Computed values

formula & symmetry & case & theory & remark & result & expt. \\
\hline
As & Im-3m & - & PBE+D3(BJ) & - & volume 18.2 Å³ per atom & As (R-3m): volume 21.30 Å³/atom (4 K, diffraction) \\
In & Fm-3m & - & CHGNet 0.3.0 (machine-learned potential) & - & volume 27.8 Å³ per atom & In (I4/mmm): volume 26.14 Å³/atom (diffraction) \\
Li₂Bi₂SO₃ & Imm2 & - & MACE-MPA-0+D3(BJ) (machine-learned potential) & - & volume 18.4 Å³ per atom & - \\
W2TiRuO8 & Pm & +0.5% biaxial strain in the (001) plane & PET-OMAD-S (machine-learned potential) & - & energy relative to the unstrained cell 0.491 meV/atom; mean in-plane stress, positive in tension 1.324 GPa & - \\
TiMoN & C2 & - & PET-OMat-S (machine-learned potential) & - & bulk modulus 196 GPa & - \\
NbTaCSi & R3m & - & MACE-MPA-0 (machine-learned potential) & - & elastic constant C44 40.49 GPa; Poisson's ratio (Hill average) 0.365; longitudinal speed of sound in a polycrystal 5.194 km/s; transverse speed of sound in a polycrystal 2.397 km/s; elastic Debye temperature 331.5 K & - \\
HgIn₂S₄ & P-42m & - & GGA-PBE & doubtful & static dielectric constant 13.0 & - \\
YbMg₂Bi₂ & P-3m1 & +2.4% (0001) biaxial strain, out-of-plane dimension fixed & SevenNet-0 (machine-learned potential) & - & lowest optical phonon at the zone centre (negative if imaginary) 45.88 cm⁻¹ & - \\
Mn₃Zn₂Tl & P4/mmm & - & GGA-PBE & - & density of states within about 0.2 eV of the Fermi level 0.679 states/eV per atom; spin polarisation near the Fermi level -41.26 %; largest spin moment on one atom 3.503 μB & - \\
SrPbZr2O6 & I-42m & - & GGA-PBEsol & doubtful & electron effective mass 0.50 electron masses & - \\
MnTiO₃ & R3c & -1.5% isotropic strain within the (0001) plane & GGA-PBEsol & - & calculated smallest direct gap 0.735 eV & - \\
beta-SnS & Cmcm & - & rev-vdW-DF2 & - & lattice constant a 4.085 Å; lattice constant b 11.51 Å; lattice constant c 4.100 Å; density 5.192 g/cm³; mean distance to the nearest neighbour 2.604 Å & SnS (orthorhombic, Pnma): density 5.22 g/cm³ (298 K) \\
NbTiSe2Te2 & P3m1 & - & DFT-LDA & - & density of states within about 0.2 eV of the Fermi level 0.800 states/eV per atom & - \\
beta-tridymite SiO₂ & - & -2% isotropic strain within the (11-20) plane & BKS (force field) & - & volume 16.6 Å³ per atom & unstrained SiO2 (P63/mmc): volume 15.23 Å³/atom (diffraction) \\
CdPbO₂ & P4mm & - & DFT-LDA & doubtful & hole mass (harmonic mean over directions) 0.660 m_e & - \\
YLuAl₂O₆ & P-3m1 & -3.6% (0001) biaxial strain, out-of-plane dimension fixed & GGA-PBEsol & - & lowest optical phonon at the zone centre (negative if imaginary) 98.28 cm⁻¹ & - \\
PbZrNBi & P3m1 & - & GGA-PBE & - & formation energy -0.52 eV per atom & - \\
Si₇C₃ & R3m & +1.5% isotropic strain within the (0001) plane & AM05 & - & density of states within about 0.2 eV of the Fermi level 0.189 states/eV per atom & - \\
HfTiCr2N4 & P2/m & - & r2SCAN meta-GGA & doubtful & density of states within about 0.2 eV of the Fermi level 0.223 states/eV per atom; spin polarisation near the Fermi level -76.23 %; largest spin moment on one atom 2.520 μB & - \\
Bi2RuFeO6 & R3 & - & revTPSS & - & calculated band gap 0.00 eV & - \\
InGaS₂ & - & sheet, ΔL/L0 = +3% along the in-plane direction orthogonal to a shortest lattice vector, other dimensions clamped & PBE+D3(BJ) & doubtful & electron affinity 4.43 eV & - \\
MgZn3S4 & Pmm2 & - & GGA-PBE & - & lattice constant a 3.892 Å; lattice constant b 7.793 Å; lattice constant c 5.508 Å; density 3.466 g/cm³; mean distance to the nearest neighbour 2.371 Å; shortest distance from Zn to its first shell of neighbours 2.355 Å & - \\
Cu₂P₂S₇ & C2/m & - & DFT-LDA & doubtful: it includes the strain energy of another functional's geometry & formation energy -0.08 eV per atom & - \\
NaCl-type CdTe & - & - & r2SCAN meta-GGA & - & volume 28.2 Å³ per atom & CdTe (F-43m): volume 34.01 Å³/atom (diffraction) \\